Computed values

DFT-r2SCAN predicts that BaSrSi4 (P6/mmm) has a formation energy of -0.38 eV per atom.
DFT-r2SCAN predicts that hexagonal Cd₂Yb (P6/mmm) has a formation energy of -0.37 eV per atom.
DFT-PBE gives tetragonal CuNdOTe (P4/nmm) a formation energy of -1.77 eV per atom.
DFT-r2SCAN predicts that orthorhombic WNbCsO₆ (Ima2) (non-spin-polarized) has a formation energy of -2.65 eV per atom.
r2SCAN+rVV10 gives hexagonal BiPbNa (P6̄m2) a formation energy of -0.05 eV per atom.
DFT-r2SCAN gives Zr (P63/mmc) a formation energy of 0.07 eV per atom.
DFT-r2SCAN predicts that Li4PtAg (P-3m1) has a formation energy of -0.35 eV per atom.
DFT-r2SCAN predicts that hexagonal GaCsAs (P6̄m2) has a formation energy of -0.33 eV per atom.
DFT-r2SCAN gives cubic CdAuSb (F4̄3m) a formation energy of -0.13 eV per atom.
DFT-r2SCAN predicts that hexagonal Ga₃Li (P6₃/mmc) has a formation energy of -0.13 eV per atom.
r2SCAN+rVV10 predicts that rhombohedral PaLaO₄ (R3̄m) has a formation energy of -4.06 eV per atom.
DFT-r2SCAN predicts that KW3O9 (P6/mmm) has a formation energy of -2.36 eV per atom.
DFT-r2SCAN gives CaIrO3-type alumina a formation energy of -3.02 eV per atom. As measured, Al2O3 (rhombohedral, R-3c) has a formation enthalpy of -1675.7 kJ/mol, or -3.4735 eV/atom (298 K).
DFT-r2SCAN gives Ga3Al4Si3As6 (R3m) a formation energy of -0.38 eV per atom.
DFT-PBEsol predicts that ZrTc2Zn (Fm-3m) has a formation energy of 0.07 eV per atom.
DFT-PBEsol predicts that RhPdCuGa (F-43m) has a formation energy of -0.47 eV per atom.
DFT-r2SCAN predicts that KTlPb2Te4 (I-42m) has a formation energy of -0.49 eV per atom.
r2SCAN+rVV10 predicts that rhombohedral Y₂PoS (R3̄m) has a formation energy of -1.77 eV per atom.
DFT-PBE gives hexagonal AlPt (P6̄m2) a formation energy of -0.80 eV per atom. In the lab, AlPt (P213) shows a formation enthalpy of -199.9 kJ/mol (quoted from the de Boer and Pretorius compilations).
r2SCAN+rVV10 gives CdAlCl4 (P-1) a formation energy of -1.58 eV per atom.
DFT-r2SCAN gives tetragonal OsAcSi₃ (I4mm) a formation energy of -0.58 eV per atom.
r2SCAN+rVV10 gives hexagonal TaBaTe₃ (P6₃/mmc) a formation energy of -0.99 eV per atom.
DFT-r2SCAN predicts that rhombohedral Al₂Zn₇Cu₉Li (R3m) has a formation energy of -0.15 eV per atom.
optB86b-vdW predicts that rhombohedral Cu₂Ca₃S₂F₄ (R3̄m) has a formation energy of -2.69 eV per atom.
r2SCAN+rVV10 gives Ba2Mg3MnSb4 (P3m1) a formation energy of -0.88 eV per atom.
optB86b-vdW gives rhombohedral NO₂BF₄ (R3m) a formation energy of -1.78 eV per atom.
r2SCAN+rVV10 gives monoclinic CaSrIBr₃ (P2₁/c) a formation energy of -2.23 eV per atom.
DFT-PBEsol predicts that hexagonal La₅Ge₃C (P6₃/mcm) has a formation energy of -0.60 eV per atom.
DFT-r2SCAN predicts that tetragonal CdCuNi₂N (P4/mmm) has a formation energy of -0.01 eV per atom.
DFT-r2SCAN predicts that cubic YO (yttrium monoxide) (Fm3̄m) has a formation energy of -2.99 eV per atom.
DFT-HSE06 gives monoclinic NaSbSe₂ (C2/c) a formation energy of -0.71 eV per atom.
r2SCAN+rVV10 predicts that tetragonal LiAlI₄ (lithium tetraiodoaluminate) (I4̄) has a formation energy of -0.97 eV per atom.